Simulation summary

Cu2InAlO4 (space group P-6m2, No. 187), under 4 GPa pressure
functional: DFT (PBEsol)
volume per atom: 11.4 Å³/atom

pseudobrookite-type MgTi2O5, +1.5% biaxial strain in (001), no Poisson relaxation
functional: rigid-ion Morse (force field)
energy relative to the unstrained structure: 6.545 meV atom⁻¹
mean in-plane normal stress in the tension-positive convention: 5.747 GPa

ZrHf3Si4 (space group Cmc21), Cmc21 order with 50% unlike pairs
functional: DFT (r2SCAN)
mean density of states in a window of roughly ±0.4 eV centred on E_F: 0.254 states/eV per atom
energy relative to the Cmc21 ordering with 40% unlike pairs: 0.368 meV atom⁻¹

In3B5Sb8 (space group P3m1, No. 156)
functional: PBE+D3(BJ)
mean density of states in a window of roughly ±0.4 eV centred on E_F: 0.381 states/eV per atom

BiSbSeTe2, sheet, biaxial strain ε_∥ = -1.5%
functional: r2SCAN+D3(BJ)
energy relative to the unstrained structure: 4.108 meV atom⁻¹
mean in-plane stress (σ_xx + σ_yy)/2 (negative in compression): -1.391 N/m

Ru6Ir (space group P-3m1, No. 164), under 3 GPa pressure
functional: DFT (PBEsol)
(V − V_0)/V_0: -0.825 %

WMn (space group Pm-3m, No. 221)
functional: DFT (r2SCAN)
remark: not the ground state; doubtful
net magnetization: 0.65 Bohr magnetons per atom

BN (space group F-43m, No. 216)
functional: DFT (LDA)
volume per atom: 5.7 Å³/atom
measured: volume 5.91 Å³/atom (diffraction)

NaCl-type CuO
functional: DFT (PBEsol)
lattice parameter a: 4.175 Å
density: 7.259 g/cc
nearest-neighbor distance averaged over all atoms: 2.088 Å
minimum first-shell distance around O: 2.088 Å
maximum distance from O to its first-shell neighbors: 2.088 Å
measured: CuO (tenorite, C2/c): density 6.509 g/cm³ (299 K, X-ray density)

defect chalcopyrite CdAl2Te4, uniaxial strain ∥ [100]: -2%
functional: PBE0@PBE
calculated band gap E_g: 2.97 eV

Sb2SeTe2, sheet, biaxial strain ε_∥ = +0.8%
functional: HSE06@PBE
calculated smallest valence-to-conduction band gap at the same k-point: 1.176 eV

CsCl-type NiAl, biaxial ε_∥ = -1%, (001) plane
functional: DFT (PBE)
calculated band gap E_g: 0.00 eV
measured: unstrained NiAl (CsCl structure, Pm-3m): band gap 0 eV (metallic, no gap)

Ga5AlP6 (space group C222, No. 21)
functional: DFT (PBEsol)
directional harmonic mean hole mass ⟨1/m_h*⟩⁻¹: 0.228 m_0

PtSe2, sheet
functional: DFT (PBEsol)
electron affinity (EA): 4.37 eV

ordered Ge0.5Si0.5O2 (space group P-421m, No. 113)
functional: TPSS
volume per atom: 8.8 Å³/atom

Mg2Pt (space group P6222, No. 180), biaxial ε_∥ = +2%, (10-10) plane
functional: PET-OMat-S (machine-learned potential)
volume per atom: 19.7 Å³/atom

B6Al2P7As (space group P3m1, No. 156)
functional: PET-OMAD-S (machine-learned potential)
G_Hill: 74.15 GPa
Young's modulus E in the Hill approximation: 185.8 GPa
single-crystal elastic constant C11: 208.1 GPa
single-crystal elastic constant C12: 55.52 GPa
single-crystal elastic constant C13: 81.43 GPa
single-crystal elastic constant C33: 303.9 GPa

hcp Tc (space group P63/mmc, No. 194)
functional: MACE-MPA-0 (machine-learned potential)
compression modulus: 292 GPa
measured: bulk modulus 278 GPa (hcp, polycrystal, 298 K)

alpha-NiS (space group P63/mmc), +2% uniaxial strain along [1-100]
functional: SevenNet-l3i5 (machine-learned potential)
energy relative to the unstrained structure: 0.600 meV atom⁻¹
uniaxial stress σ (positive in tension): 0.648 GPa

CoS (space group P63/mmc, No. 194), under 2 GPa pressure
functional: DFT (PBEsol)
remark: doubtful
mean Fermi velocity ⟨v_F⟩: 3.007 10⁵ m/s

In3GaP3Bi (space group Pmm2, No. 25)
functional: DFT (PBEsol)
ΔH_f: -0.11 eV atom⁻¹

Sb (space group Im-3m)
functional: TPSS
volume per atom: 26.6 Å³/atom
measured: Sb (R-3m): volume 29.99 Å³/atom (78 K, diffraction)

trigonal Se (space group P3221, No. 154), biaxial ε_∥ = +0.8%, (10-10) plane
functional: vdW-DF-cx
volume per atom: 24.4 Å³/atom
measured: unstrained Se (P3221): volume 27.10 Å³/atom (diffraction)

Zr2FeBiTe2 (space group P-4m2, No. 115), +3% biaxial strain in (001), no Poisson relaxation
functional: MACE-MPA-0 (machine-learned potential)
energy relative to the unstrained structure: 20.44 meV atom⁻¹
mean in-plane normal stress in the tension-positive convention: 4.373 GPa